{"formula": "KTaO3", "sg": "Pm-3m", "xc": "DFT-PBEsol", "remark": "the highest polar mode's", "zone-center TO phonon frequency [cm-1]": 527}
{"formula": "sodium aluminum fluoride (Na5Al3F14)", "sg": "P4/mnc", "xc": "BLYP", "formation enthalpy [eV atom⁻¹]": -3.38, "measured": "formation enthalpy = -7580 kJ/mol (298 K, thermochemical tables)"}
{"formula": "niobium", "sg": "Im-3m", "xc": "vdW-DF-cx", "longitudinal sound velocity [km/s]": 5.00, "transverse sound velocity vt [km/s]": 1.75, "Debye temperature [K]": 219, "measured": "longitudinal speed of sound = 5.06 km/s, transverse speed of sound = 2092 m/s, or 2.092 km/s (293 K), Debye temperature = 265 K (calorimetric, Debye fit near T = 0.3 theta)"}
{"formula": "V2GeC", "sg": "P63/mmc", "xc": "r²SCAN+rVV10", "net magnetic moment μ [μB per atom]": 0.00}
{"formula": "wurtzite aluminum nitride", "sg": "P63mc", "case": "with r2SCAN cell and atomic positions", "xc": "r²SCAN with independent particles and G0W0's gap, where absorption reaches 1 per μm", "calculated optical bandgap (Eg^opt) [eV]": 6.42, "measured": "band gap = 6.2 eV (wurtzite, 298 K)"}
{"formula": "LiCrGe2O6", "sg": "P21/c", "xc": "optB88-vdW", "bulk modulus [GPa]": 106}
{"formula": "Cs3Cu2I5", "sg": "Pnma", "case": "on the r2SCAN+rVV10 structure", "xc": "hybrid DFT (HSE06)", "calculated electronic band gap [eV]": 3.82, "measured": "optical gap = 4.1 eV (300 K, lowest peak of the photoluminescence excitation spectrum)"}
{"formula": "bismuth selenoiodide", "sg": "Pnma", "xc": "vdW-DF-cx", "calculated direct gap Eg^dir [eV]": 1.42, "measured": "BiSeI (Pnma): smallest direct gap = 1.39 eV (film, room-temperature photoluminescence peak)"}